Task: estimate the PBEsol result for ScRhCoSi2 (space group #22) (remark: doubtful: it relaxed to a cell whose proportions differ from the given one's by over 8%).
Answer: density of states within about 0.4 eV of the Fermi level 0.503 states/eV per atom and energy relative to the I-4m2 order -7.792 meV/atom

Task: estimate the r2SCAN+SOC result for La12In3Al (space group #123).
Answer: density of states within about 0.4 eV of the Fermi level 1.167 states/eV per atom

Task: estimate the LDA result for TaV3Co4Ge4 (space group #6).
Answer: density of states within about 0.4 eV of the Fermi level 0.838 states/eV per atom

Q: What does PBEsol give for Ag5Al6 (space group #71) (at 6 GPa)?
A: The density of states within about 0.4 eV of the Fermi level is 0.301 states/eV per atom.

Task: estimate the PBEsol result for Mn3Pt (space group P-4m2) (-0.8% uniaxial strain along [100]).
Answer: density of states within about 0.4 eV of the Fermi level 1.082 states/eV per atom, largest spin moment on one atom 2.582 μB, energy relative to the unstrained cell 0.421 meV/atom and uniaxial stress, positive in tension -1.327 GPa
As measured, Mn3Pt (Pm-3m) has an ordered moment of 3 μB (for Mn, give or take 0.3, at 77 K, by neutron diffraction, on a powder).

Task: estimate the BEEF-vdW result for Zn2V3MnO8 (space group R-3m).
Answer: density of states within about 0.4 eV of the Fermi level 0.544 states/eV per atom, spin polarisation near the Fermi level 87.14 % and largest spin moment on one atom 3.871 μB

Task: estimate the r2SCAN+SOC result for Mg4La4Li3CdIn4 (space group #215).
Answer: density of states within about 0.4 eV of the Fermi level 0.419 states/eV per atom

Task: estimate the PBEsol result for Ru2CuAl6 (space group C2/c) (-1% uniaxial strain along [010]).
Answer: density of states within about 0.4 eV of the Fermi level 0.471 states/eV per atom, energy relative to the unstrained cell 0.456 meV/atom and uniaxial stress, positive in tension -0.837 GPa

Task: estimate the r2SCAN result for Sc2Zr6AsP3 (space group Amm2).
Answer: density of states within about 0.4 eV of the Fermi level 0.592 states/eV per atom

Q: What does r2SCAN+D3(BJ) give for Hf2Zr2Se7Te (space group #8) (at 1.5 GPa)?
A: The density of states within about 0.4 eV of the Fermi level is 0.126 states/eV per atom.

Q: What does PBEsol give for Co2Au10InSn3 (space group #8) ((110)-layered antiferromagnetic order)?
A: The density of states within about 0.4 eV of the Fermi level is 0.606 states/eV per atom, the largest spin moment on one atom is 1.128 μB and the energy relative to the ferromagnetic start is 7.45 meV per Co atom.

Task: estimate the r2SCAN result for PuRuB4 (space group #65) (remark: not the ground state).
Answer: density of states within about 0.4 eV of the Fermi level 0.408 states/eV per atom, spin polarisation near the Fermi level 49.61 % and largest spin moment on one atom 4.682 μB

Task: estimate the r2SCAN result for Hf2Ta7C6 (space group #1).
Answer: density of states within about 0.4 eV of the Fermi level 0.265 states/eV per atom

Q: What does PBEsol give for Nb6Pd7 (space group #166)?
A: The density of states within about 0.4 eV of the Fermi level is 1.052 states/eV per atom.

Task: estimate the PBEsol result for Fe3Cu (space group #25).
Answer: density of states within about 0.4 eV of the Fermi level 1.152 states/eV per atom, spin polarisation near the Fermi level -13.60 %, largest spin moment on one atom 2.236 μB, magnetocrystalline anisotropy (positive for an easy axis) 0.156 meV/atom, magnetocrystalline anisotropy per volume (positive for an easy axis) 2.244 MJ/m³ and orbital moment of the most magnetic element 0.056 μB

Q: What does r2SCAN+rVV10 give for Ni2BiCuIn8 (space group #89)?
A: The density of states within about 0.4 eV of the Fermi level is 0.424 states/eV per atom.

Q: What does r2SCAN give for NbCrMo2C2N2 (space group #164) (uniaxially strained by +1.5% along [11-20])?
A: The density of states within about 0.4 eV of the Fermi level is 0.396 states/eV per atom, the energy relative to the unstrained cell is 3.256 meV/atom and the uniaxial stress, positive in tension is 7.005 GPa.

Q: What does r2SCAN give for La3Pd4Cu4 (space group #71) (uniaxially strained by +1.5% along [100])?
A: The density of states within about 0.4 eV of the Fermi level is 0.424 states/eV per atom, the energy relative to the unstrained cell is 1.218 meV/atom and the uniaxial stress, positive in tension is 1.318 GPa.

Q: What does r2SCAN give for C14H10N4S4 (space group #12)?
A: The density of states within about 0.4 eV of the Fermi level is 0.169 states/eV per atom.

Q: What does r2SCAN give for MgCu5S3Te3 (space group #156)?
A: The density of states within about 0.4 eV of the Fermi level is 0.682 states/eV per atom.

Q: What does r2SCAN give for Mn3Fe3Co2Ni4 (space group #10) (at the lattice parameters of Mn3Fe3Pt2Ni4)?
A: The density of states within about 0.4 eV of the Fermi level is 0.678 states/eV per atom, the spin polarisation near the Fermi level is -56.54 % and the largest spin moment on one atom is 3.690 μB.

Task: estimate the PBEsol result for ScNi2Si3 (space group #139) (uniaxially strained by +1% along [100]).
Answer: density of states within about 0.4 eV of the Fermi level 0.481 states/eV per atom, energy relative to the unstrained cell 0.776 meV/atom and uniaxial stress, positive in tension 1.783 GPa

Task: estimate the HISS+SOC result for SnSeS (space group #127).
Answer: density of states within about 0.4 eV of the Fermi level 0.033 states/eV per atom

Task: estimate the r2SCAN result for Mn4HgO5 (space group #87) (spin-paired calculation).
Answer: density of states within about 0.4 eV of the Fermi level 1.238 states/eV per atom and energy relative to the ferromagnetic start 2709 meV per Mn atom

Q: What does HSE06 give for MgAgZn2Te4 (space group Ama2)?
A: The density of states within about 0.4 eV of the Fermi level is 0.346 states/eV per atom.

Q: What does OFR2 give for Cr6Al2GaB6 (space group #12) ((100) in-plane biaxial strain of +1%)?
A: The density of states within about 0.4 eV of the Fermi level is 0.634 states/eV per atom.

Task: estimate the PBEsol result for In5GaAs2Sb4 (space group #6) (uniaxially strained by +0.5% along [010]) (remark: doubtful).
Answer: density of states within about 0.4 eV of the Fermi level 0.468 states/eV per atom

Q: What does r2SCAN give for LaIrSi (space group #198) (at 0.5 GPa)?
A: The density of states within about 0.4 eV of the Fermi level is 0.355 states/eV per atom.

Task: estimate the PBEsol result for PbGe14Si (space group #156) (at 2 GPa).
Answer: density of states within about 0.4 eV of the Fermi level 0.123 states/eV per atom

Task: estimate the PBEsol result for Ti4Pd4AgAu3 (space group #44).
Answer: density of states within about 0.4 eV of the Fermi level 0.525 states/eV per atom

Task: estimate the r2SCAN result for V7Rh6 (space group R-3m) (remark: doubtful).
Answer: density of states within about 0.4 eV of the Fermi level 0.937 states/eV per atom, spin polarisation near the Fermi level 9.58 % and largest spin moment on one atom 1.697 μB

Q: What does TASK give for Nb3W6Ta2Mo (space group Immm) (at 1.5 GPa)?
A: The density of states within about 0.4 eV of the Fermi level is 0.538 states/eV per atom.